1. GdAlO3 perovskite (Pnma): vdW-DF2 (remark: in its own antiferromagnetic order) magnetic moment 0.0 μB/atom
2. triclinic Tl₄Nb₂S₁₁ (#2): BEEF-vdW length of lattice vector a 8.375 angstrom, length of lattice vector b 9.214 angstrom, unit-cell parameter c 13.645 angstrom, α 71.58 °, lattice parameter β 88.78 °, interaxial angle gamma 84.84 °
3. tetragonal LaB₄ (#127): PBE+D3 length of lattice vector a 7.251 angstrom, unit-cell parameter c 4.152 angstrom; vs experiment: a = 7.324, c = 4.181 Å (diffraction)
4. triclinic La₄Cu₆MnS₁₀ (#2): DFT-PBE formation energy -1.2 eV atom⁻¹
5. sinoite (Si₂ON₂): revPBE+D3 formation energy -1.6 eV atom⁻¹; vs experiment: formation enthalpy -887.5 kJ/mol (sinoite, 298.15 K)
6. layered LiVO₂: revPBE spin moment of vanadium 1.30 μ_B
7. A15 Mo3Al (Pm-3n): hybrid DFT (HSE06) length of lattice vector a 4.910 angstrom; vs experiment: a = 4.95 Å (A15)
8. rock-salt NaBr (#225): r2SCAN0 elastic constant C33 47.0 GPa, elastic constant C44 11.0 GPa, elastic constant C66 11.0 GPa; vs experiment: C44 9.9 GPa (NaCl structure, single crystal, 298 K, adiabatic, ultrasonic)
9. CrAs (Pnma): vdW-DF3-opt2 length of lattice vector a 5.504 angstrom, length of lattice vector b 3.594 angstrom, unit-cell parameter c 6.075 angstrom; vs experiment: a = 5.741, b = 3.486, c = 6.222 Å (diffraction, on the paper's own axes)
10. alpha-ZrSi: r2SCAN0 atomic volume 17 A^3/atom; vs experiment: volume 17.41 Å³/atom (diffraction)
11. wulfenite (PbMoO4) (I41/a): r2SCAN+D3 (remark: D3 may have made this false) bulk elastic modulus 77 GPa; vs experiment: bulk modulus 71 GPa
12. Be (P63/mmc): vdW-DF2 atomic volume 8 A^3/atom; vs experiment: volume 8.11 Å³/atom (diffraction)
13. monoclinic TeCl₄ (#15): PBE+D3 atomic volume 30 A^3/atom; vs experiment: volume 30.23 Å³/atom (diffraction)
14. chalcopyrite CdSnAs₂: SCAN atomic volume 28 A^3/atom
15. TbMnO3 (Pnma): r2SCAN+rVV10 (remark: in its own antiferromagnetic order; 4f moments left out) magnetic moment 0.0 μB/atom
16. kagome Fe₃Sn₂ (#166): DFT (LDA) formation energy 0.1 eV atom⁻¹